Simulation summary

Compound; Symmetry; System; Theory; Remark; Result; experiment
BaCaV2O7; C2, no. 5; -; HSE06 hybrid DFT; -; "calculated E_g (direct) 5.202 eV; G_H 24.71 GPa; Young's modulus (Voigt–Reuss–Hill average) 65.85 GPa; Poisson's ratio ν_H in the Hill approximation 0.333; aggregate compressional wave velocity V_P 5.219 km s⁻¹; isotropic aggregate V_S 2.614 km s⁻¹"; -
Ba2SrPbTe4; P2/m, no. 10; -; HSE06 hybrid DFT; doubtful; direction-averaged hole mass m_h (harmonic mean) 0.622 m_0; -
AuAg; I4_1/amd, no. 141; relaxed from the Fddd structure; r2SCAN meta-GGA; -; calculated E_g 0.00 eV; -
CrCu4; I4/m, no. 87; same cell size and shape as CrIr4; r2SCAN meta-GGA; -; "density of electronic states g(E) within roughly 0.2 eV on either side of the Fermi level 0.442 states/eV per atom; spin polarization around the Fermi energy 12.64 %; highest spin magnetic moment among all atomic sites 3.715 μ_B"; -
C4H7I2NS2; Cc, no. 9; under an applied pressure of 2.5 GPa; HSE06+D3(BJ); -; V/N 12.7 Å³/atom; C4H7I2NS2 (Cc) at ambient pressure: volume = 15.58 Å³/atom (293 K, diffraction)
AgAlO2; Pna21; -; DFT (PBEsol); -; V/N 12.6 Å³/atom; volume = 12.73 Å³/atom (diffraction)
niobium carbide; P-6m2, no. 187; -; HISS; -; "density of electronic states g(E) within roughly 0.2 eV on either side of the Fermi level 0.638 states/eV per atom; mean magnitude of the group velocity on the Fermi surface 4.287 10⁵ m/s; G_H 114.7 GPa; Young's modulus (Voigt–Reuss–Hill average) 306.1 GPa; energy relative to the rock-salt phase 518.0 meV atom⁻¹; Poisson's ratio ν_H in the Hill approximation 0.335"; "NbC (Fm-3m): shear modulus = 198 GPa (room-temperature experiment of Brown et al. 1966), Young's modulus = 580 GPa; NbC (fcc, Fm-3m): Poisson's ratio = 0.21"
Bi2CuAgO4; P-6m2, no. 187; same cell size and shape as Y2CuAgO4; evGW0@r2SCAN; -; calculated E_g (direct) 2.372 eV; -
As2Ga2S3Te3; R3m, no. 160; ε_biax = +1% in the (0001) plane, all other strains zero; rev-vdW-DF2; -; "strain energy per atom 1.648 meV atom⁻¹; direction-averaged in-plane stress σ_ip (positive for tension) 1.174 GPa"; -
La2Ir3NiP4; P-4m2; +2.4% shear strain between [110] and [001]; CHGNet 0.3.0 (machine-learned potential); -; "strain energy per atom 0.496 meV atom⁻¹; shear stress component 0.533 GPa"; -
Ni2SbPO8; Imm2; -; r2SCAN+rVV10; -; "density of electronic states g(E) within roughly 0.4 eV on either side of the Fermi level 0.145 states/eV per atom; spin polarization around the Fermi energy 71.84 %; highest spin magnetic moment among all atomic sites 1.061 μ_B"; -
InGaAlSb3; Cm, no. 8; ε_[001] = -1.5%, uniaxial; r2SCAN meta-GGA; -; calculated E_g (direct) 0.716 eV; -